DFT results

Hf2Ir2Co2InGa [P-4m2], +2% biaxial strain in the (001) plane, other dimensions held; OFR2; density of states N(E) averaged over approximately EF ± 0.2 eV: 0.644 states/eV per atom
Ta2Co [I4/mcm], (110) plane strained biaxially by +1%; PBEsol (remark: doubtful: the average over energy may be far from the value at the Fermi level itself, and can even change the other way); density of states N(E) averaged over approximately EF ± 0.2 eV: 0.839 states/eV per atom
FeSn2 [I4/mcm]; SCAN+rVV10; density of states N(E) averaged over approximately EF ± 0.2 eV: 0.466 states/eV per atom; degree of spin polarisation around EF: -3.23 %; maximum local spin moment: 2.272 Bohr magnetons [observed: ordered moment 1.6 μB (tetragonal, for Fe, neutron diffraction)]
Eu2Pt [Fm-3m]; WC; density of states N(E) averaged over approximately EF ± 0.2 eV: 3.559 states/eV per atom; average Fermi velocity: 0.543 10⁵ m/s; degree of spin polarisation around EF: 91.16 %; maximum local spin moment: 6.752 Bohr magnetons
ordered YAs0.5Sb0.5 [P3m1], pressurized to 6 GPa; AM05; density of states N(E) averaged over approximately EF ± 0.2 eV: 0.181 states/eV per atom
D019 Fe3Ga, uniaxial ε_[0001] = +2%, ε⊥ = 0; LDA; density of states N(E) averaged over approximately EF ± 0.2 eV: 0.851 states/eV per atom; degree of spin polarisation around EF: 19.10 %; maximum local spin moment: 2.048 Bohr magnetons; E_strain: 4.488 meV per atom; axial stress under uniaxial loading (tensile positive): 6.859 GPa [observed: unstrained Fe3Ga (Fm-3m): ordered moment 2.5 μB (for Fe)]
ScZr2Au3Al3 [Amm2], (001) plane strained biaxially by +2%; LDA; density of states N(E) averaged over approximately EF ± 0.2 eV: 0.437 states/eV per atom; E_strain: 9.363 meV per atom; avg. in-plane stress (+ = tension): 4.012 GPa
LuCuO3 [Pm-3m]; vdW-DF-cx; density of states N(E) averaged over approximately EF ± 0.2 eV: 0.199 states/eV per atom
Hf2ZnC [P63/mmc]; r²SCAN; density of states N(E) averaged over approximately EF ± 0.2 eV: 0.477 states/eV per atom
Ag3Al5 [Cm], (001) plane strained biaxially by +1%; r²SCAN; density of states N(E) averaged over approximately EF ± 0.2 eV: 0.253 states/eV per atom; E_strain: 1.647 meV per atom; avg. in-plane stress (+ = tension): 1.631 GPa
Sc4SnSe3 [Cmmm], (010)-plane biaxial strain: -2.25%, cell clamped out of plane; HSE06; density of states N(E) averaged over approximately EF ± 0.2 eV: 0.293 states/eV per atom; E_strain: 15.63 meV per atom; avg. in-plane stress (+ = tension): -5.565 GPa
MnFe2Ni5 [Cmmm]; r2SCAN-L; density of states N(E) averaged over approximately EF ± 0.2 eV: 0.715 states/eV per atom; degree of spin polarisation around EF: -38.89 %; maximum local spin moment: 3.094 Bohr magnetons
AgPd5AlGa [I4mm], in the unit cell of MgPd5AlGa; AM05; density of states N(E) averaged over approximately EF ± 0.2 eV: 0.376 states/eV per atom
Nb2AlC MAX phase [P63/mmc], [1-100]–[11-20] shear strain: +3.6%; PBEsol; density of states N(E) averaged over approximately EF ± 0.2 eV: 0.397 states/eV per atom; E_strain: 6.542 meV per atom; shearing stress (τ): 4.005 GPa
NiAs-type BeTe [P63/mmc], at 20 GPa; HSE03; density of states N(E) averaged over approximately EF ± 0.2 eV: 0.117 states/eV per atom
V3N [P-6m2]; PBEsol; density of states N(E) averaged over approximately EF ± 0.2 eV: 1.074 states/eV per atom; average Fermi velocity: 2.303 10⁵ m/s